Calculated properties

In the lab, BaCoSO (Cmcm) shows an ordered moment of 3.017 μB (orthorhombic, BaZnSO type, single crystal, for Co, 100 K, neutron Laue diffraction refinement). RPBE predicts that BaCoSO (Cmcm) has a DOS near E_F (about ±0.2 eV) of 0.383 states/eV per atom, an electron spin polarization in an energy window around E_F of -92.40 % and a maximum local spin moment of 2.318 μ_B. DFT (LDA) gives Ga2BAl3N6 (P31m) (biaxial ε_∥ = +2%, (0001) plane) a harmonic mean of the directional hole effective masses of 0.635 m_e. DFT (LDA) predicts that CaMgS2 (P4/mmm) has a mean atomic volume of 20 Å3/atom. SevenNet-l3i5 (machine-learned potential) gives Na2Ca6BiSbO12 (R-3) a VRH shear modulus G of 41.56 GPa, an E_Hill of 106.2 GPa, a stiffness matrix element C11 of 120.7 GPa, a stiffness matrix element C12 of 62.88 GPa, a stiffness matrix element C13 of 41.65 GPa and a stiffness matrix element C33 of 189.2 GPa.